How well do first-principles methods describe SrBi2O6 (P-31m)?

### Lattice constant a
| source | value | notes |
|---|---|---|
| expt. | 5.541 Å | diffraction |
| vdW-DF3-opt2 | 5.617 Å | calculated |
| AM05 | 5.577 Å | calculated |
| optB86b-vdW | 5.617 Å | calculated |
| HSE06+D3 | 5.514 Å | calculated |
| revPBE+D3 | 5.621 Å | calculated |
| LDA | 5.531 Å | calculated |
| r²SCAN+rVV10 | 5.56 Å | calculated |
| PBE+D3 | 5.614 Å | calculated |
| r2SCAN | 5.574 Å | calculated |
| PBE | 5.638 Å | calculated |
| PBE0 | 5.54 Å | calculated |
| HSE06 | 5.541 Å | calculated |
| PBEsol | 5.576 Å | calculated |
| r²SCAN+D4 | 5.563 Å | calculated |

### Lattice constant c
| source | value | notes |
|---|---|---|
| expt. | 5.34 Å | diffraction |
| BLYP | 5.486 Å | calculated |
| r²SCANh | 5.359 Å | calculated |
| r²SCAN+D3 | 5.315 Å | calculated |
| PBE0 | 5.391 Å | calculated |
| r2SCAN | 5.366 Å | calculated |
| PBEsol | 5.345 Å | calculated |
| HSE06 | 5.393 Å | calculated |
| PBE | 5.439 Å | calculated |
| HSE06+D3 | 5.258 Å | calculated |
| AM05 | 5.408 Å | calculated |
| SCAN | 5.332 Å | calculated |
| revPBE | 5.535 Å | calculated |
| LDA | 5.223 Å | calculated |
| vdW-DF3-opt2 | 5.315 Å | calculated |

### Volume
| source | value | notes |
|---|---|---|
| expt. | 15.77 Å³/atom | diffraction |
| PBE | 16.64 Å³/atom | calculated |
| PBEsol | 16.01 Å³/atom | calculated |
| AFQMC on the volume (with the RPA's size correction) | 15.77 Å³/atom | calculated |
| vdW-DF-cx | 16.08 Å³/atom | calculated |
| BLYP+D4 | 16.18 Å³/atom | calculated |
| RPBE | 17.28 Å³/atom | calculated |
| LAK | 16.29 Å³/atom | calculated |
| rVV10 | 16.54 Å³/atom | calculated |
| PBE0 | 15.92 Å³/atom | calculated |
| LDA | 15.38 Å³/atom | calculated |
| r2SCAN | 16.04 Å³/atom | calculated |
| HSE06 | 15.93 Å³/atom | calculated |
| WC | 16.51 Å³/atom | calculated |
| vdW-DF3-opt2 | 16.14 Å³/atom | calculated |